| crystal | space group | case | theory | mean atomic volume [A^3/atom] | experiment |
|---|---|---|---|---|---|
| CoFe | Imma | -0.8% biaxial strain in the (001) plane | EAM (force field) | 11.2 | unstrained CoFe (Pm-3m): volume = 11.66 Å³/atom (diffraction) |
| ringwoodite (Mg2SiO4) | - | -3% biaxial strain in the (001) plane | rigid-ion Morse (force field) | 9.3 | unstrained Mg2SiO4 (Fd-3m): volume = 9.36 Å³/atom (diffraction) |